DFT results

| Formula | Symmetry | Theory | Remark | net magnetic moment μ [μB/atom] | measured |
|---|---|---|---|---|---|
| SnVTi | P-3m1 | DFT-PBE | - | 0.00 | - |
| Be2KRbAs2 | P-3m1 | r²SCAN+rVV10 | - | 0.00 | - |
| Ge5Sb2Te5 | P3m1 | optB86b-vdW | - | 0.00 | - |
| GdCe2As2 | R-3m | DFT-r2SCAN | - | 2.29 | - |
| Hg3Te2F2 | I2_13 | DFT-r2SCAN | - | 0.00 | - |
| Pb3KSe4 | Pm-3m | DFT-r2SCAN | - | 0.00 | - |
| GdPd3 | Pm-3m | DFT-PBE | - | 0.00 | saturation moment per atom 1.75 μB (cubic AuCu3 type, 1.8 K, isothermal magnetisation) |
| AlNdH6 | R-3m | DFT-r2SCAN | 4f moments left out | 0.00 | - |
| CsAlTe2 | I-42d | HSEsol | - | 0.00 | - |
| V2ZnO6 | I4/mmm | DFT-PBE | - | 0.00 | - |
| Cs2(OH)2·H2O | Pmm2 | r²SCAN+rVV10 | - | 0.00 | - |
| TiLi2Cs2Te4 | P4_2/mcm | DFT-PBE | - | 0.00 | - |
| hexagonal FeGe | P6/mmm | DFT-PBE | - | 0.00 | FeGe (cubic B20, P213): saturation moment per atom 0.5 μB |
| CoNa3O4 | Pmn2_1 | r²SCAN+U | - | 0.50 | - |
| AlGaLu2O6 | Ibca | DFT-HSE06 | - | 0.00 | - |
| CoLuGeH2 | P-6m2 | r²SCAN+rVV10 | - | 0.00 | - |
| CuSrSF | P4/nmm | r²SCAN+rVV10 | - | 0.00 | - |
| Cu2CsICl2 | Cmcm | r²SCAN+rVV10 | - | 0.00 | - |
| Sr5B3O9Cl | C222_1 | DFT-r2SCAN | - | 0.00 | - |
| Mn4KSb2As | P4/mmm | DFT-r2SCAN | - | 0.00 | - |
| Ni3Co2Pr | Pmma | DFT-r2SCAN | 4f moments left out | 0.72 | - |
| KAlTe2 | I4/mcm | r²SCAN+rVV10 | - | 0.00 | - |
| IrLiK3O4 | C2/m | DFT-r2SCAN | - | 0.00 | - |
| Sn4AgCs3 | Pmmn | DFT-r2SCAN | - | 0.00 | - |